First-principles data

We ran r2SCAN+rVV10 on YBaCsCl6 (space group P-31c) and found that its mean atomic volume is 37 A^3/atom.

We ran r2SCAN+U on Cr4Mn3CeO12 (space group Im-3) and found that its mean atomic volume is 10 A^3/atom.

We ran r2SCAN on Re3Ge7 (space group Cmcm) and found that its mean atomic volume is 16 A^3/atom.

We ran r2SCAN on Sn3Ti4Sc2C3 (space group C2/c) and found that its mean atomic volume is 16 A^3/atom.

When NpLiKBr6 (space group P-31c) is calculated with r2SCAN+rVV10, the mean atomic volume is 33 A^3/atom.

Experiment gives SbAsF8 (P21/m) a volume of 15.48 Å³/atom (diffraction). When SbAsF8 (space group P2_1/m) is calculated with r2SCAN+rVV10, the mean atomic volume is 15 A^3/atom.

When Zn5Ni6Mg (space group Immm) is calculated with r2SCAN, the mean atomic volume is 12 A^3/atom.

We ran r2SCAN on Zr8CuAg3 (space group P4/mmm) and found that its mean atomic volume is 21 A^3/atom.

When CuRuSc2 (space group P4/mmm) is calculated with r2SCAN, the mean atomic volume is 17 A^3/atom.

When TiMg2GeN4 (space group Pmn2_1) is calculated with r2SCAN, the mean atomic volume is 12 A^3/atom.

When PuFr2O2Cl4 (space group C2/m) is calculated with r2SCAN+U, the mean atomic volume is 31 A^3/atom.

When ordered ScMg0.5Zn2.5 (space group Amm2) is calculated with r2SCAN, the mean atomic volume is 17 A^3/atom.

In the lab, PbLiPO4 (Pna21) shows a volume of 13.03 Å³/atom (diffraction). When PbLiPO4 (space group Pna2_1) is calculated with r2SCAN, the mean atomic volume is 13 A^3/atom.

We ran r2SCAN on Al6Cu4La (space group P-6m2) and found that its mean atomic volume is 16 A^3/atom.

When GdY2N3 (space group P-3m1) is calculated with r2SCAN, the mean atomic volume is 15 A^3/atom.

When AlNi14As (space group P4/mmm) is calculated with r2SCAN, the mean atomic volume is 11 A^3/atom.

When GaFe10B3 (space group Fm-3m) is calculated with r2SCAN, the mean atomic volume is 11 A^3/atom.

We ran r2SCAN on HgPa (space group P-6m2) and found that its mean atomic volume is 24 A^3/atom.

When Ba3Ag4Ga2 (space group C2/m) is calculated with r2SCAN, the mean atomic volume is 30 A^3/atom.

When Cu2Pd5Th (space group I4/mmm) is calculated with r2SCAN, the mean atomic volume is 16 A^3/atom.

We ran r2SCAN+rVV10 on Cs2CeAg2S4 (space group C2/m) and found that its mean atomic volume is 27 A^3/atom.

When Eu2LaB2N4 (space group Immm) is calculated with r2SCAN, the mean atomic volume is 14 A^3/atom.

When ThBC (space group P4122) is calculated with r2SCAN, the mean atomic volume is 15 A^3/atom.

We ran r2SCAN on USr3N4 (space group P2/c) and found that its mean atomic volume is 17 A^3/atom.